Computed values

DFT (r2SCAN) gives rhombohedral Ni2O11P2Sr4 (R-3m) a calculated smallest valence-to-conduction band separation at the same k-point of 2.66 eV.
r2SCAN+rVV10 predicts that RbMo3Te3 (P63/m) has a ρ_calc of 6.50 g/cm3, a decomposition energy (negative if stable) of -75 meV atom⁻¹ and a cohesive energy E_c of 4.35 eV per atom.
DFT (r2SCAN) predicts that B2O3 (C2) has an ion-clamped dielectric constant (r²SCAN) of 1.48.
DFT (r2SCAN) predicts that orthorhombic AcO3Tl (Pnma) has a calculated smallest valence-to-conduction band separation at the same k-point of 1.03 eV.
the learned potential PET-OMATPES, at its own relaxed structure and not DFT's gives K3MnHg2Bi3 (P4/nmm) a volume after relaxation with a machine-learning potential only of 34.13 Å^3/atom, a ΔE_f (MLIP-only relaxation) of -0.364 eV per atom and a ML-predicted energy above hull at the ML-relaxed geometry of 46 meV atom⁻¹.
DFT (r2SCAN) predicts that SrAl2Si2 (P-3m1) has a formation energy per atom of -0.36 eV per atom.
DFT (r2SCAN) predicts that monoclinic AsIr3S4 (Cc) has an average volume per atom of 16.2 Å^3/atom.
DFT (r2SCAN) predicts that monoclinic Hf4N5Sc (C2/m) has an average volume per atom of 11.5 Å^3/atom.
DFT (r2SCAN) gives orthorhombic BeCePt (Pnma) (remark: the magnetic order is undecided) a magnetic moment of 0.29 μ_B/atom.
DFT (r2SCAN) predicts that tetragonal Au2BaPb2 (I4/mmm) (spin polarisation off) has an average volume per atom of 29.2 Å^3/atom.
DFT-PBE predicts that rhombohedral iron triantimonide (FeSb3) (R-3c) has a magnetic moment of 0.26 μ_B/atom.
DFT (r2SCAN) predicts that monoclinic AuCoPd2Sn4 (P2/m) has a ρ_calc of 9.91 g/cm3, a decomposition energy (negative if stable) of 36 meV atom⁻¹, a cohesive energy E_c of 3.93 eV per atom and an electronic density of states at the Fermi level N(E_F) of 0.39 per eV per atom.
r2SCAN+U predicts that rhombohedral CrO6ScV2 (R3) has a lowest energy among non-FM spin configurations, referenced to FM of -9 meV per magnetic atom.
DFT (r2SCAN) predicts that KLiBeF4 (P63) has an ion-clamped dielectric constant (r²SCAN) of 1.79.
hybrid DFT (HSE06) predicts that rhombohedral potassium azide (KN3) (R-3m) has a magnetic moment of 0.00 μ_B/atom.
spin-polarised G0W0 from r2SCAN gives monoclinic sodium nickel oxide (start: r²SCAN) a lowest empty d level relative to the conduction band minimum (G0W0 on top of r²SCAN) of 0.00 eV.
DFT (r2SCAN) gives rhombohedral Ba2Mn2O8Ra (R-3m) an average volume per atom of 15.8 Å^3/atom.
DFT (r2SCAN) gives trigonal Ce2N2Se (P-3m1) a calculated smallest valence-to-conduction band separation at the same k-point of 1.14 eV.
a learned potential, at 300 K with vibrations, on a structure that the potential relaxed and DFT didn't predicts that La2SmV3O12 (I41/amd) has a finite-temperature volume V at 300 K (MLIP, vibrations included) of 14.77 Å^3/atom.
DFT (r2SCAN) gives trigonal As2Li2V (P-3m1) a ρ_calc of 4.31 g/cm3, a decomposition energy (negative if stable) of 155 meV atom⁻¹, a cohesive energy E_c of 3.28 eV per atom and an electronic density of states at the Fermi level N(E_F) of 0.53 per eV per atom.
DFT-PBE gives cubic AsCuLi2 (F-43m) a formation energy per atom of -0.49 eV per atom.
In experiments on AlH6LiMg (P321), the formation enthalpy is -186.4 kJ/mol, or -0.2147 eV/atom. DFT (r2SCAN) gives trigonal AlH6LiMg (P-31c) a formation energy per atom of -0.24 eV per atom.
DFT (r2SCAN) gives Fe4IrP (P-3m1) an average volume per atom of 12.0 Å^3/atom.
DFT (r2SCAN) predicts that hexagonal CFMgO3Rb (P-62m) has a magnetic moment of 0.00 μ_B/atom.
r2SCANh predicts that orthorhombic Cl5K2Mn (Pnma) has a r²SCANh bandgap E_g of 1.83 eV and a ΔE_g (smallest vertical gap minus band gap, r²SCANh) of 0.00 eV.
DFT (r2SCAN) gives hexagonal CaIn2P2 (P63/mmc) a magnetic moment of 0.00 μ_B/atom.
DFT-PBE predicts that cubic CaGd2 (Fd-3m) has a formation energy per atom of 0.15 eV per atom.
r2SCAN+U predicts that triclinic CrO8P2Th (P-1) has an average volume per atom of 11.5 Å^3/atom.
DFT (r2SCAN) predicts that monoclinic Al2Ni2Si (P2/m) has a magnetic moment of 0.00 μ_B/atom.
Measurements on AlGeNa (P4/nmm) find a volume of 21.46 Å³/atom (diffraction). DFT (r2SCAN) predicts that tetragonal AlGeNa (P4/nmm) has an average volume per atom of 21.1 Å^3/atom.
DFT (r2SCAN) gives orthorhombic Mg13Ni4Sn (Immm) an average volume per atom of 19.1 Å^3/atom.
DFT-PBE gives Li2AlBS4 (Pc) an average volume per atom of 17.7 Å^3/atom.